DFT results

Formula & Space group & Case & Method & Remark & Result & experiment \\
\hline
hafnium dioxide (HfO2) & - & 2D form & PW91 & - & CBM effective mass 1.51 mₑ & - \\
alpha-quartz silicon dioxide & - & (0001)-plane biaxial strain: -0.5% & PET-OMat-S (machine-learned potential) & - & energy difference ΔE with respect to the unstrained lattice 0.209 meV/atom; average in-plane normal stress (+ tensile, − compressive) -0.484 GPa & - \\
Mo2Zr2C3Si & P63mc & - & PET-MAD-S 1.6 (machine-learned potential) & - & elastic constant C44 162.3 GPa; ν_VRH 0.259; longitudinal wave velocity of the polycrystalline aggregate 7.056 km s⁻¹; vt (polycrystal) 4.023 km s⁻¹; ΘD (elastic) 566.9 K & - \\
KRbAs2F12 & P-1 & keeping the CsKAs2F12 lattice & PBEsol & - & CBM effective mass 0.89 mₑ & - \\
defect chalcopyrite cadmium gallium selenide & - & (110)-plane biaxial strain: +1.5% & PBE+D3 & - & CBM effective mass 0.14 mₑ & unstrained CdGa2Se4 (I-4): electron mass 0.14 m_e (single crystal, 13 K, analysis of measured exciton spectra) \\
GST124 (GeSb2Te4) & I-4m2 & under an applied pressure of 2 GPa & PBE & - & volume 30.8 Å3/atom & - \\
Mg2SSe & P3m1 & under an applied pressure of 4 GPa & PBE & - & volume 23.2 Å3/atom & - \\
vacancy-ordered double perovskite MoRb2Cl6 & - & - & WC & - & total magnetic moment per atom 0.22 μB/atom & - \\
PtZrP2Cl2 & Pm & +0.5% [100] uniaxial strain & PBE+D3(BJ) & doubtful: the gap is so narrow that the bands may be crossed or inverted & calculated minimum direct band gap 0.210 eV & - \\
D019 V3Sn & P63/mmc & - & LDA & - & mean density of states in a window of roughly ±0.2 eV centred on EF 1.411 states/eV per atom & - \\
BiHgS2 & P3m1 & - & rev-vdW-DF2 & - & mean density of states in a window of roughly ±0.2 eV centred on EF 0.418 states/eV per atom; ⟨vF⟩ 4.345 10⁵ m/s & - \\
W4S3Se5 & Cm & - & r2SCAN+rVV10 & doubtful: it includes the strain energy of another functional's geometry & E_form -0.74 eV per atom & - \\
MnAg2GeTe4 & I-42m & - & PBEsol & not the ground state & volume 24.5 Å3/atom & - \\
Fe3GaB & Pm-3m & spins alternating (111) planes & WC & doubtful: it includes the strain energy of another functional's geometry & ΔE relative to the FM-initialized calculation 54.85 meV per Fe atom & - \\
LiCs2SbI6 & Fm-3m & under an applied pressure of 1.5 GPa & PET-OMAD-S (machine-learned potential) & - & volume 37.8 Å3/atom & - \\
SnGe3Se4 & R3m & - & PBEsol & - & volume 23.3 Å3/atom & - \\
Sn3SiSe8 & P-3m1 & (0001)-plane biaxial strain: -0.75% & PET-MAD-S 1.6+D3(BJ) (machine-learned potential) & - & energy difference ΔE with respect to the unstrained lattice 1.327 meV/atom; average in-plane normal stress (+ tensile, − compressive) -1.057 GPa & - \\
GeSi7 & Cm & - & PET-OMAD-S (machine-learned potential) & - & volume 20.3 Å3/atom & - \\
In2WO6 & P42/mnm & +2% biaxial strain in the (001) plane, other dimensions held & PBE & - & lowest zone-center optical phonon frequency (negative if imaginary) 50.00 cm^-1 & - \\
In3Sc4YN8 & Pm & (001)-plane biaxial strain: -1% & revPBE & - & CBM effective mass 0.42 mₑ & - \\
Sn3Ca2BaO9 & P4/mmm & keeping the BaSr2Sn3O9 lattice & PBEsol & - & mean nearest-neighbor separation 2.200 Å; average of the 12 shortest interatomic distances from the Ca site 2.864 Å & - \\
KSn2Br5 & I4/mcm & - & PBE & - & directionally averaged hole effective mass (harmonic mean) 1.734 mₑ & - \\
PdTi2Si3 & C222 & - & PBE & - & theoretical density 5.383 g/cm3; mean nearest-neighbor separation 2.571 Å; lattice parameter a 4.827 Å; unit-cell parameter b 8.305 Å; unit-cell parameter c 8.815 Å; average of the 10 shortest interatomic distances from the Pd site 2.722 Å & - \\
LaTiAl2O6 & I-42m & - & MACE-MPA-0 (machine-learned potential) & - & lowest zone-center optical phonon frequency (negative if imaginary) -238.4 cm^-1 & - \\
silver chromite (AgCrO2) & C2/m & under biaxial strain of -3% in the (100) plane, other dimensions fixed & PBEsol & - & highest spin magnetic moment among all atomic sites 2.617 μ_B; energy difference ΔE with respect to the unstrained lattice 31.74 meV/atom; average in-plane normal stress (+ tensile, − compressive) -15.40 GPa & - \\
wurtzite SiGe & P63mc & (0001)-plane biaxial strain: -2.4% & Tersoff (force field) & - & energy difference ΔE with respect to the unstrained lattice 15.70 meV/atom; average in-plane normal stress (+ tensile, − compressive) -5.123 GPa & - \\
BiSbTe3 & - & 2D form & PBEsol & - & conduction band minimum below the vacuum level 4.41 eV & - \\
Mo3NbS3Se2Te3 & Pm & +0.75% [100] uniaxial strain & LDA & doubtful & mean density of states in a window of roughly ±0.4 eV centred on EF 0.290 states/eV per atom & - \\
anti-CdI2-type tantalum hemicarbide & - & (0001)-plane biaxial strain: -2% & PBE & without LO-TO splitting & top zone-centre optical mode 674 cm^-1 & - \\
CuCdZn4O6 & R3 & - & WC & - & total magnetic moment per atom 0.08 μB/atom & - \\
Ni2YSi2 & I4/mmm & - & PBE & - & mean density of states in a window of roughly ±0.2 eV centred on EF 0.610 states/eV per atom & - \\
AlB3P4 & Amm2 & - & r²SCAN & - & directionally averaged hole effective mass (harmonic mean) 0.488 mₑ & - \\